Crystal, Space group, Theory, Cell volume per atom [Å³ per atom], measured
rhombohedral double perovskite Ba2BiSbO6, -, r2SCAN+rVV10, 15.6, volume 15.66 Å³/atom (diffraction)
ZnAl4As4Se, "R3m, #160", DFT (r2SCAN), 22.9, -